Computed values

Crystal  Space group  Case  Theory  Remark  Result  experiment
Ti2NbAl5  I4/mmm  +6.75% shear strain between [100] and [001]  PET-OMat-S (machine-learned potential)  -  strain energy 21.93 meV per atom; shear stress 6.368 GPa  -
L12 CoPt₃  -  (110)-plane biaxial strain: +2%  r²SCAN  doubtful: the cells may be in different spin or electronic states, so their differences needn't come from the stated change  atomic volume 15 Å³/atom  unstrained CoPt3 (Pm-3m): volume = 14.06 Å³/atom (diffraction)
tetragonal ZrNCl  P4/nmm  -  GGA-PBEsol  -  atomic volume 17 Å³/atom  ZrNCl (R-3m): volume = 17.29 Å³/atom (diffraction)
orthorhombic Ba₂ZnO₃  Immm  +2% [100] uniaxial strain  r²SCAN  doubtful  hole effective mass mh* harmonically averaged over directions 1.603 m₀  -
tetragonal FeCu₇  I4/mmm  -  HSE  -  magnetic moment per atom 0.4 μB/atom  -
tetragonal perovskite SrRuO₃  I4/mcm  -  r²SCAN  -  atomic volume 12 Å³/atom  SrRuO3 (Pnma): volume = 12.08 Å³/atom (diffraction)
LaScRu2O6  R3  -  r²SCAN  -  atomic volume 12 Å³/atom  -
monoclinic Cu₄Si₂SeSTe₄  Cm  -  PET-OMAD-S (machine-learned potential)  -  modulus of rigidity (Hill average) 24.87 GPa; Young's modulus (Voigt–Reuss–Hill average) 66.10 GPa; Poisson's ratio (Hill) 0.329; longitudinal sound velocity vl (polycrystalline) 4.177 km s⁻¹; polycrystalline transverse sound velocity 2.110 km s⁻¹; Debye characteristic temperature from elastic data 247.4 K  -